Calculated properties

ordered Ag2Si0.5Ge0.5S3 (#1), +2% strain along the [100] axis, no transverse cell relaxation by PBEsol => calculated electronic band gap 0.60 eV
Nb2VPt (#131), FM spin arrangement by HSE06 => calculated electronic band gap 0.00 eV
AlPS2 (#13) by PBEsol => calculated electronic band gap 0.00 eV
C12H12N2Te2 (#2), under an applied pressure of 3 GPa by HSE06+D3 => calculated electronic band gap 1.95 eV
Ta3Ru2CN4 (P3m1) by PBEsol => calculated electronic band gap 0.00 eV
V2WN3 (#143), (0001) in-plane biaxial strain of -1% by PBEsol => calculated electronic band gap 0.00 eV
W3VS8 (#187) by rev-vdW-DF2 => calculated electronic band gap 0.00 eV
Sc6SnTe4S (#12) by LDA => calculated electronic band gap 0.00 eV
CoRhH6 (R-3) by HSE06 => calculated electronic band gap 0.89 eV
CaPdGa (#14), (100) in-plane biaxial strain of +2% by HSE06 => calculated electronic band gap 0.00 eV
ordered Ta3W0.5Mo0.5 (#139), (110) in-plane biaxial strain of -0.5% by r2SCAN => calculated electronic band gap 0.00 eV
C13H10N4S5 (#5) by r2SCAN+D3(BJ) => calculated electronic band gap 0.62 eV
Po3AsP (#13), +2.25% biaxial strain in (100), no Poisson relaxation by HSE06+D3(BJ) => calculated electronic band gap 0.00 eV
KGaTe2 (#122) by MN15 => calculated electronic band gap 3.11 eV
ErPdAs (#216) by HSE06 (remark: doubtful) => calculated electronic band gap 0.44 eV
NiFe (#129) by PBEsol => calculated electronic band gap 0.00 eV
MgAuSb (#216), (001) in-plane biaxial strain of -1% by HSE06 => calculated electronic band gap 0.00 eV
ordered BaMg2Si1.5Ge0.5O7 (#6) by HSE06 => calculated electronic band gap 5.81 eV
CoAg5 (#65) by HSE06 (remark: not the ground state) => calculated electronic band gap 0.00 eV
Zn3AsCl2Br (Pm) by HSE06 => calculated electronic band gap 2.15 eV
ordered Hf0.5Zr0.5Mo2O8 (#6) by HSE06 => calculated electronic band gap 4.66 eV
C18H16Cl2N4Pd (#2) by EV93 => calculated electronic band gap 2.54 eV
C8H4N2S2 (#14), under an applied pressure of 4 GPa by DD-r2SCANH => calculated electronic band gap 4.18 eV
wurtz-stannite MgCu2SiS4, (100) in-plane biaxial strain of +0.75% by LDA => calculated electronic band gap 1.88 eV [experimental value: unstrained MgCu2SiS4 (orthorhombic, Pmn21): band gap = 3.2 eV]
Sr2Au6In (Fm-3m), at 2 GPa by HSE06 => calculated electronic band gap 0.00 eV
LuAgTeSe (#10) by HSEsol => calculated electronic band gap 1.28 eV
MnAl2TiO6 (#146), (0001) in-plane biaxial strain of -0.5% by r2SCAN (remark: not the ground state) => calculated electronic band gap 1.57 eV
nickel(II) oxide (#139), up-up-down spin configuration by HSE06 => calculated electronic band gap 3.86 eV [experimental value: NiO (NaCl type, Fm-3m): band gap = 4.0 eV]
ordered Zn0.25Hg0.75Te (#38) by HSE06 => calculated electronic band gap 0.32 eV
WZnAl2 (#119) by vdW-DF-cx => calculated electronic band gap 0.00 eV
ordered KBr0.5I0.5 (#123) by PBEsol+D3 => calculated electronic band gap 4.28 eV
ytterbium dodecaboride (#225) by HSE06 => calculated electronic band gap 0.00 eV [experimental value: band gap = 0.01 eV (cubic UB12-type, high-resolution photoemission spectroscopy)]